Q: What does r2SCAN+D3(BJ) give for thiourea (space group P21/c, #14)?
A: The cell volume per atom is 11.5 Å3/atom.
As measured, CH4N2S (P21/c) has a volume of 11.88 Å³/atom (diffraction).

Q: What does DFT (PBEsol) give for stannic oxide (space group Fd-3m, #227) (-3.6% [110] uniaxial strain)?
A: The cell volume per atom is 14.7 Å3/atom.
In experiments on unstrained SnO2 (P42/mnm), the volume is 11.91 Å³/atom (diffraction).

Task: estimate the DFT (PBEsol) result for ScPt5As (space group P4/mmm, #123).
Answer: cell volume per atom 15.9 Å3/atom

Task: estimate the r2SCAN meta-GGA result for In5GaSb6 (space group P3m1) (at 2 GPa).
Answer: cell volume per atom 32.8 Å3/atom

Q: What does MACE-MPA-0 (machine-learned potential) give for PtRu8 (space group I4/mmm)?
A: The cell volume per atom is 14.2 Å3/atom.

Task: estimate the DFT-LDA result for In5PAs4 (space group I4/mmm).
Answer: cell volume per atom 21.9 Å3/atom

Task: estimate the PET-OMAD-S (machine-learned potential) result for TaAl6 (space group C2/m, #12).
Answer: cell volume per atom 16.3 Å3/atom

Q: What does DFT (PBEsol) give for Ti5W4 (space group P-3m1)?
A: The cell volume per atom is 15.8 Å3/atom.

Q: What does DFT-LDA give for FePb2C6P6 (space group P-3, #147)?
A: The cell volume per atom is 20.3 Å3/atom.

Q: What does vdW-DF2 give for BaCaAg4Ge2S8 (space group P222, #16)?
A: The cell volume per atom is 25.3 Å3/atom.

Q: What does r2SCAN meta-GGA give for Nb2Co2GaBi (space group I-42d, #122)?
A: The cell volume per atom is 16.9 Å3/atom.

Task: estimate the HSE06 hybrid DFT result for platinum (space group R-3m, #166).
Answer: cell volume per atom 15.2 Å3/atom
Measurements on Pt (Fm-3m) find a volume of 15.08 Å³/atom (diffraction).